Calculated properties

PBEsol predicts that Al3PAs2 (P3m1) (+1% biaxial strain in the (10-10) plane) has a lowest optical phonon at the zone centre (negative if imaginary) of 65.72 cm⁻¹, a mean lattice thermal conductivity at 300 K of 45.34 W/(m K), a lattice thermal conductivity across the c axis at 300 K of 50.37 W/(m K), a lattice thermal conductivity along the c axis at 300 K of 35.28 W/(m K) and a mean lattice thermal conductivity at 300 K with a single isotope of each element of 45.34 W/(m K).

LDA predicts that tetragonal C1 N1 Ta1 Ti1 (P4/mmm) (on the lattice of HfTaCN) has a density of states within about 0.2 eV of the Fermi level of 0.396 states/eV per atom and a mean Fermi velocity of 7.136 10⁵ m/s.

PBE predicts that zinc-blende ZnS (F-43m) (+1.6% biaxial strain in the (001) plane) has a hole mass (harmonic mean over directions) of 0.369 m_e. When unstrained ZnS (zincblende, F-43m) is measured, the hole mass is 0.59 m_e (300 K).

PBEsol gives tetragonal B2 Ga1 N2 P1 (I-4m2) a lattice constant a of 2.975 Å, a lattice constant c of 12.94 Å, a density of 4.359 g/cm³, a mean distance to the nearest neighbour of 1.772 Å, a shortest distance from P to its first shell of neighbours of 1.907 Å and a longest distance from P to its first shell of neighbours of 1.907 Å.

r²SCAN gives B2 CoAl (Pm-3m) an electron-phonon coupling constant λ of 0.056 and an electrons' mean free path at 300 K of 86.03 nm.

PBEsol gives hexagonal N4 Nb3 Zr1 (P-6m2) a phonon-limited resistivity at 300 K of 23.5 μΩ cm.

CHGNet 0.3.0 (machine-learned potential) predicts that beta-AgI (P63mc) (remark: without LO-TO splitting) has a top optical phonon of 75 cm-1. Experiment gives AgI (P63mc) a highest zone-centre phonon of 112 cm⁻¹ (nanostructure, Raman scattering).

r²SCAN gives cubic BAs (F-43m) (at 10 GPa) a volume of 12.9 Å³/atom. Measurements on BAs (F-43m) at ambient pressure find a volume of 13.63 Å³/atom (diffraction).

PET-OMAD-S (machine-learned potential) predicts that cubic Ca1 Tl3 (Pm-3m) has a shear modulus (Hill average) of 15.70 GPa, a Young's modulus (Hill average) of 41.29 GPa, an elastic constant C11 of 51.99 GPa, an elastic constant C12 of 29.66 GPa, an elastic constant C44 of 19.74 GPa and a Poisson's ratio (Hill average) of 0.315.

PBEsol gives wurtzite AlN (P63mc) (+2% biaxial strain in the (0001) plane) a hole mass (harmonic mean over directions) of 0.632 m_e, an energy relative to the unstrained cell of 10.63 meV/atom and a mean in-plane stress, positive in tension of 8.262 GPa.

PBEsol predicts that tetragonal Cd1 Cu2 S2 (I4/mmm) has a volume of 16.2 Å³/atom.

LDA predicts that L12 ScAl3 (Pm-3m) has a density of states within about 0.2 eV of the Fermi level of 0.295 states/eV per atom and a mean Fermi velocity of 7.798 10⁵ m/s.

PBEsol predicts that fluorite-type GeO2 (remark: doubtful) has a density of states within about 0.2 eV of the Fermi level of 0.026 states/eV per atom.

PBEsol gives tetragonal Al2 Cu1 Ir1 (P4/mmm) a volume of 13.1 Å³/atom.

MACE-MPA-0 (machine-learned potential) gives tetragonal Ni1 Ru1 Si4 (P4/mmm) (remark: doubtful: it relaxed to a cell whose proportions differ from the given one's by over 8%) a shear modulus (Hill average) of 27.01 GPa, a Young's modulus (Hill average) of 76.91 GPa, an elastic constant C11 of 226.7 GPa, an elastic constant C12 of 122.0 GPa, an elastic constant C13 of 151.0 GPa and an elastic constant C33 of 207.2 GPa.

GLLB-SC gives wurtzite ZnO (P63mc) (-2.25% biaxial strain in the (0001) plane) a hole mass (harmonic mean over directions) of 0.737 m_e. Experiment gives unstrained ZnO (P63mc) a hole mass of 0.59 m_e (overall value).

r²SCAN predicts that tetragonal Al1 Hf2 (I4/mcm) (on the lattice of Hf2Ni) has a density of states within about 0.2 eV of the Fermi level of 0.769 states/eV per atom.

LDA predicts that tetragonal Al1 Cd1 In1 Se4 (I-4) has a volume of 25.4 Å³/atom.

revPBE predicts that PtGe (P63/mmc) has a density of states within about 0.2 eV of the Fermi level of 0.433 states/eV per atom and a mean Fermi velocity of 7.888 10⁵ m/s.

PBE predicts that rhombohedral La1 O3 Y1 (R-3c) has a calculated smallest direct gap of 4.317 eV.

GW (G0W0@PBE) gives cubic Se1 Sr1 (Fm-3m) (on the lattice of CaSe) a calculated band gap of 2.89 eV. In experiments on unstrained Se1 Sr1 (NaCl structure, Fm-3m), the band gap is 3.81 eV (2 K, indirect, X-Gamma).

PET-OMAD-S (machine-learned potential) gives cubic perovskite KMgCl3 (remark: without LO-TO splitting) a top optical phonon of 292 cm-1.

PBEsol predicts that alpha-Ta has a highest zone-centre vibration of the computed cell of 169.3 cm⁻¹, a Poisson's ratio (Hill average) of 0.345, a longitudinal speed of sound in a polycrystal of 4.253 km/s, a transverse speed of sound in a polycrystal of 2.068 km/s and an elastic Debye temperature of 265.6 K. Measurements on it find a Poisson's ratio of 0.342 (bcc), a longitudinal speed of sound of 4159 m/s, or 4.159 km/s (293 K), a transverse speed of sound of 2.066 km/s (cubic, 0 K) and a Debye temperature of 245 K (bcc, 298 K).

PET-OMAD-S (machine-learned potential) gives beta-Li3Sb (at 1.5 GPa) a volume of 16.3 Å³/atom. In experiments on Li3Sb (Fm-3m) at ambient pressure, the volume is 17.75 Å³/atom (diffraction).